{"compound": "orthorhombic PdS2", "lab value": "volume 18.99 Å³/atom (diffraction)", "method": "BEEF-vdW", "volume per atom [Å^3/atom]": 21.4}
{"compound": "Cs3Sb2I9", "space_group": "P-3m1", "lab value": "volume 46.04 Å³/atom (diffraction)", "method": "HSEsol", "volume per atom [Å^3/atom]": 44.9}